{"compound": "CuGeO2", "space_group": "P4/nmm", "method": "r2SCAN meta-GGA", "volume [Å³ per atom]": 14.0}
{"compound": "SrSc2NbO6", "space_group": "R32", "method": "MS2", "remark": "doubtful: it includes the strain energy of another functional's geometry", "E_form [eV atom⁻¹]": -3.04}
{"compound": "SnPt2S6", "space_group": "P-31m", "method": "GLLB-SC", "harmonic mean of the directional hole effective masses [m_e]": 0.776}
{"compound": "ZrPtGe", "space_group": "P4/nmm", "method": "DFT (PBEsol)", "DOS within ~0.4 eV of E_F [states/eV per atom]": 0.419, "relative energy vs. F-43m ordering [meV/atom]": 458.7}
{"compound": "In2PAs", "space_group": "P3m1", "system": "-1% uniaxial strain along [0001]", "method": "DFT (PBEsol)", "softest optical mode frequency at q = 0 (negative if unstable) [cm^-1]": 42.89}
{"compound": "GeSb2S2Te2", "system": "two-dimensional structure, under an in-plane biaxial strain of -1.6%", "method": "r2SCAN meta-GGA", "m_e* [m_e]": 0.33}
{"compound": "PbGe", "space_group": "P63mc", "method": "DFT-LDA", "DOS within ~0.2 eV of E_F [states/eV per atom]": 0.172}
{"compound": "Hf (hafnium)", "space_group": "Fm-3m", "method": "PET-OMat-S (machine-learned potential)", "volume [Å³ per atom]": 22.4, "lab value": "Hf (P63/mmc): volume = 22.35 Å³/atom (diffraction)"}
{"compound": "TiRuO3", "space_group": "R3c", "system": "at 5 gigapascals", "method": "PW91", "volume [Å³ per atom]": 10.2}
{"compound": "Pb2SnTiO6", "space_group": "P4/mmm", "method": "DFT-LDA", "cell parameter a [angstrom]": 3.965, "lattice constant c [angstrom]": 7.887, "calculated density [g/cm^3]": 9.068, "mean NN distance [angstrom]": 2.111}
{"compound": "4H-silicon carbide", "space_group": "P63mc", "system": "+2.4% (0001) biaxial strain", "method": "GFN1-xTB (tight binding)", "strain-induced change in total energy [meV/atom]": 19.08, "mean in-plane normal stress in the tension-positive convention [GPa]": 10.83}
{"compound": "RuNi3CuAl5", "space_group": "P4mm", "method": "MACE-MPA-0 (machine-learned potential)", "volume [Å³ per atom]": 12.6}
{"compound": "CoNiSi4", "space_group": "R-3m", "system": "+1.5% uniaxial strain along [0001]", "method": "PW91", "volume [Å³ per atom]": 13.3}
{"compound": "Rh", "space_group": "Fm-3m", "method": "MEAM (force field)", "volume [Å³ per atom]": 13.7, "lab value": "volume = 13.75 Å³/atom (diffraction)"}
{"compound": "BaSrZr2O6", "space_group": "Amm2", "method": "rigid-ion Morse (force field)", "remark": "doubtful; without LO-TO splitting", "ω_max(Γ) [cm^-1]": 871}
{"compound": "MnFe2Ni2", "space_group": "P4/mmm", "system": "uniaxially strained by -1.5% along [001]", "method": "MEAM (force field)", "strain-induced change in total energy [meV/atom]": 1.412, "σ (uniaxial, tension positive) [GPa]": -2.546}
{"compound": "Hf2ZrMoC4", "space_group": "C2/m", "system": "under +4.5% shear between [100] and [010]", "method": "DFT (PBE)", "mean NN distance [angstrom]": 2.232, "shortest Hf nearest-neighbour distance [angstrom]": 2.257, "longest Hf–X distance (X = first-shell neighbor) [angstrom]": 2.358}
{"compound": "Ge4SSe2Te", "space_group": "Pm", "system": "Pm ordered phase, 67% dissimilar pairs", "method": "PBE+D2", "remark": "doubtful: it includes the strain energy of another functional's geometry", "energy difference ΔE with respect to the Pm arrangement having 22% dissimilar-atom pairs [meV/atom]": -0.585}
{"compound": "Mn4Co4CN", "space_group": "P4/mmm", "method": "DFT (PBEsol)", "E_form [eV atom⁻¹]": 0.00}
{"compound": "KScTi2O6", "space_group": "I-42m", "method": "r2SCAN meta-GGA", "calculated band gap E_g [eV]": 2.47}
{"compound": "CdZnS2", "space_group": "P-4m2", "system": "+1% biaxial strain in the (110) plane", "method": "WC", "calculated minimum direct band gap [eV]": 1.131}
{"compound": "TiTa", "space_group": "R-3m", "method": "DFT (PBE)", "DOS(E_F) [states/eV per atom]": 1.487, "⟨v_F⟩ [10⁵ m/s]": 4.319}
{"compound": "BaTeF6", "space_group": "Fdd2", "method": "r2SCAN meta-GGA", "calculated band gap E_g [eV]": 5.92}
{"compound": "BaTiO3 (barium titanate)", "space_group": "Pm-3m", "system": "lattice parameters set to SrTiO3 values", "method": "WC", "remark": "doubtful", "harmonic mean of the directional hole effective masses [m_e]": 1.132}